Simulation summary

Mg₃Y₂As₄ (P4̄3m), +0.75% equibiaxial strain in (001)
functional: GGA-PBE
lowest zone-centre optic mode frequency (negative when imaginary): 71.74 cm⁻¹
mean clamped-ion dielectric constant: 8.171
static refractive index n(0) averaged over directions: 2.858

Ga₃AsSb₂ (Imm2), uniaxial strain ∥ [100]: -1.6%
functional: PET-OMAD-S (machine-learned potential)
mean atomic volume: 26 A^3/atom

BAlAsSb (Pmm2)
functional: DFT-LDA
formation energy: 0.2 eV per atom

Mg2SiO4 (P-3m1), +2% uniaxial strain along [0001]
functional: GGA-PBEsol
m_e*: 0.40 m₀

GaBO₂S (Ima2), strained +1.2% in shear between [010] and [001]
functional: r²SCAN
m_e*: 0.37 m₀

CdHg₅Se₆ (P1)
functional: r²SCAN
theoretical bandgap energy: 1.1 eV

Ga₂AlPAs₂ (Pm)
functional: SevenNet-0 (machine-learned potential)
lowest zone-centre optic mode frequency (negative when imaginary): 62.26 cm⁻¹

CsCl-type TlI (Pm-3m)
functional: r²SCAN
theoretical minimum direct energy gap: 2.481 eV
observed: TlI (Cmcm): band gap 2.87 eV (single crystal, 2 K, polarised reflectance)

ordered Sc₀.₄In₀.₂Al₀.₄N (R3m)
functional: MACE-MPA-0+D3(BJ) (machine-learned potential)
c44: 125.5 GPa
Poisson's ratio ν_H in the Hill approximation: 0.249
longitudinal wave velocity of the polycrystalline aggregate: 8.697 km s⁻¹
speed of sound (shear waves, polycrystal): 5.029 km s⁻¹
elastic Debye temperature θ_D: 762.7 K

Rh₂Cu (I4/mcm), +1.5% equibiaxial strain in (100)
functional: GGA-PBE
density of electronic states g(E) within roughly 0.2 eV on either side of the Fermi level: 1.381 states/eV per atom
spin polarisation of the electronic states near the Fermi level: -16.73 %
largest local magnetic moment (spin contribution): 0.871 μ_B
strain energy: 1.113 meV/atom
half-trace of the in-plane stress tensor (compression negative): 0.568 GPa

ordered Na₀.₅Li₀.₅Cl (P4/mmm)
functional: GGA-PBE
crystallographic density D_x: 2.063 g/cm3
mean nearest-neighbour distance: 2.726 Å
unit-cell parameter a: 3.858 Å
c: 5.452 Å
⟨d⟩ from the Li site to its 6 NNs: 2.727 Å

InSn (Pm3̄m)
functional: revTPSS
density of electronic states g(E) within roughly 0.2 eV on either side of the Fermi level: 0.510 states/eV per atom
average band velocity magnitude at E_F: 13.46 10⁵ m/s
total energy with respect to the C2/m structure: 18.01 meV/atom

ordered In₀.₇₅Ga₀.₂₅P (Amm2)
functional: PET-OMat-S (machine-learned potential)
formation energy: -0.3 eV per atom

B2 NiTi
functional: GGA-PBE
density of electronic states g(E) within roughly 0.2 eV on either side of the Fermi level: 1.407 states/eV per atom
average band velocity magnitude at E_F: 3.359 10⁵ m/s

Nb6TlIn (Pm-3), on the lattice of Nb6CdIn
functional: GGA-PBE
theoretical bandgap energy: 0.0 eV

ordered Zr₀.₂₅Ti₀.₇₅O₂ (C2/m), -1% equibiaxial strain in (001)
functional: DFT-LDA
strain energy: 2.112 meV/atom
half-trace of the in-plane stress tensor (compression negative): -3.119 GPa

SnSi₂C₃ (Cm), (001) biaxial strain, ε_∥ = +1.5%, ε_⊥ = 0
functional: GGA-PBE
mean nearest-neighbour distance: 1.949 Å
minimum distance from Sn to its nearest neighbors: 2.112 Å
maximum first-shell bond length around tin: 2.181 Å

CdMnSe2 (R-3m), +0.75% uniaxial strain along [0001]
functional: GGA-PBE
average strain perpendicular to the loading direction: -0.243 %

Ti4Si3Ge (P2/m)
functional: PET-OMat-S (machine-learned potential)
lowest zone-centre optic mode frequency (negative when imaginary): 80.51 cm⁻¹

ordered K₀.₅Li₀.₅Ta₀.₅Nb₀.₅O₃ (R3)
functional: GGA-PBEsol
formation energy: -2.6 eV per atom

PbP, two-dimensional structure
functional: rev-vdW-DF2
EA: 4.9 eV

BiNbC2 (R3m)
functional: PBE+D3(BJ)
lowest zone-centre optic mode frequency (negative when imaginary): 65.66 cm⁻¹

BaMnPbSb (Imm2)
functional: MACE-MPA-0 (machine-learned potential)
formation energy: -0.3 eV per atom

anhydrite (calcium sulphate)
functional: MACE-MPA-0 (machine-learned potential)
mean atomic volume: 13 A^3/atom
observed: volume 12.72 Å³/atom (diffraction)